Computed values

crystal	space group	system	observed	method	result
ZnSe	P6422	-	ZnSe (F-43m): volume 22.55 Å³/atom (diffraction)	r2SCAN meta-GGA	V/N 20.6 Å3/atom
BaMgAg	I4/mmm	-	-	PET-MAD-S 1.6 (machine-learned potential)	E_form -0.22 eV per atom
Cu6In2N	Fm-3m	-	-	AM05	V/N 13.0 Å3/atom
Ca2Zr3O8	C2/m	-	-	r2SCAN+D3(BJ)-ATM	electron effective mass 1.10 mₑ
CdI2-type silicon disulfide	-	-0.5% uniaxial strain along [11-20]	unstrained SiS2 (I-42d): volume 21.34 Å³/atom (diffraction)	HSE06+D3	V/N 18.2 Å3/atom
MgAl2Te4	I-4	-	-	r2SCAN meta-GGA	V/N 32.9 Å3/atom
Ca2OsO6	P-3	-	-	SevenNet-l3i5+D3(BJ) (machine-learned potential)	E_form -1.88 eV per atom
Sn3ZnO4	Amm2	-3% biaxial strain in the (001) plane, other dimensions held	-	rVV10	calculated direct band gap 1.889 eV
Zr6ZnP2	P-62m	-	-	r2SCAN meta-GGA	near-Fermi-level density of states (DOS, window half-width ≈ 0.2 eV) 0.727 states/eV per atom
orthorhombic mercuric oxide	-	-	-	r2SCAN+D3(BJ)	structural energy difference relative to the P3221 form -2.67 meV/atom
BaPdO3	C2/m	-	-	vdW-DF	harmonic average of the effective mass of holes over crystal directions 2.525 mₑ
Ga2S3	R-3c	-	Ga2S3 (Cc): volume 21.34 Å³/atom (294 K, diffraction)	r2SCAN+SOC	V/N 18.2 Å3/atom